* Ca2CrNiO6 (space group P4/mmm): BLYP (remark: doubtful: it includes the strain energy of another functional's geometry) E_f -2.15 eV atom⁻¹
* TiGeO4 (space group P-42_1m): DFT (r2SCAN) (remark: doubtful: it includes the strain energy of another functional's geometry) E_f -2.56 eV atom⁻¹
* Al8P2Bi3Sb3 (space group P3m1): DFT (LDA) (remark: doubtful: it includes the strain energy of another functional's geometry) E_f -0.11 eV atom⁻¹
* CuZnO2 (space group P3m1): r2SCAN+D4 (remark: doubtful: it includes the strain energy of another functional's geometry) E_f -1.06 eV atom⁻¹
* PtCu3 (space group Pm-3m): MACE-MPA-0 (machine-learned potential) E_f -0.14 eV atom⁻¹ [lab value: formation enthalpy -43.2 kJ/mol]
* ordered WHfS2.5Se1.5 (space group P3m1): PBE+D3(BJ) E_f -0.97 eV atom⁻¹
* ordered In0.4Ga0.4Al0.2As (space group R3m): RPBE (remark: doubtful: it includes the strain energy of another functional's geometry) E_f -0.30 eV atom⁻¹
* ordered NaBiS1.5Se0.5 (space group Imm2): MACE-MPA-0 (machine-learned potential) E_f -0.73 eV atom⁻¹